Computed values

Task: estimate the r2SCAN result for a neutral Te vacancy (site 1 of 2) in Zn4SeTe3 (Pmm2) (32-atom cell).
Answer: theoretical widest gap near the Fermi level 1.827 eV and theoretical gap between filled and empty levels 1.827 eV

Task: estimate the HSE06 result for In substituting for Hg in HgZn3S4 (P-43m) (1 in 4).
Answer: theoretical widest gap near the Fermi level 2.265 eV and theoretical gap between filled and empty levels 0.000 eV

Task: estimate the r2SCAN result for a S dopant on a F site in Ca1 F1 N1 Sr1 (R3m) (1 in 13).
Answer: theoretical widest gap near the Fermi level 2.244 eV and theoretical gap between filled and empty levels 0.000 eV

Task: estimate the evGW0@r²SCAN result for BaSi4O9 (P-6c2).
Answer: theoretical widest gap near the Fermi level 7.189 eV and theoretical gap between filled and empty levels 7.189 eV

Task: estimate the B3PW91 result for a neutral missing Se atom (site 2 of 6) in beta-KP2BiSe6 (40-atom cell).
Answer: theoretical widest gap near the Fermi level 2.637 eV and theoretical gap between filled and empty levels 2.637 eV

Q: What does HSE06 give for chalcopyrite CdSiAs2 (I-42d)?
A: The theoretical widest gap near the Fermi level is 1.479 eV and the theoretical gap between filled and empty levels is 1.479 eV.
Measurements on CdSiAs2 (I-42d) find a band gap of 1.55 eV (chalcopyrite).

Task: estimate the PBEsol result for a neutral missing Al atom (site 2 of 2) in Al1 Ga2 P3 (Pm) (24-atom cell).
Answer: theoretical widest gap near the Fermi level 1.204 eV and theoretical gap between filled and empty levels 0.000 eV

Task: estimate the HSE06 result for a neutral missing Cr atom in Al1 Cr1 F6 (P-31c) (48-atom cell).
Answer: theoretical widest gap near the Fermi level 1.632 eV, theoretical gap between filled and empty levels 0.055 eV, net spin moment of the cell 12 μB and largest spin moment on one atom 2.562 μB

Task: estimate the r2SCAN result for a Ge dopant on a Ga site (site 3 of 4) in As5 Ga6 P1 (Pmm2) (1 in 12).
Answer: theoretical widest gap near the Fermi level 0.643 eV and theoretical gap between filled and empty levels 0.000 eV

Task: estimate the r²SCAN+rVV10 result for a neutral native Co interstitial in Ba1 Co1 O8 S2 (C2/m) (36-atom cell).
Answer: theoretical widest gap near the Fermi level 0.995 eV and theoretical gap between filled and empty levels 0.019 eV

Task: estimate the LDA result for O4 Sn1 Sr2 (P42/ncm).
Answer: theoretical widest gap near the Fermi level 2.795 eV and theoretical gap between filled and empty levels 2.795 eV
As measured, O4 Sn1 Sr2 (Cmce) has an optical gap of 4.6 eV (roughly, at an unstated temperature, by optical absorption).

Task: estimate the r²SCAN+rVV10 result for skippenite (Bi2Se2Te) (R-3m).
Answer: theoretical widest gap near the Fermi level 1.006 eV and theoretical gap between filled and empty levels 1.006 eV
Experimentally, Bi2Se2Te (alloy, R-3m) has a band gap of 0.25 eV (ARPES at 10-80 K).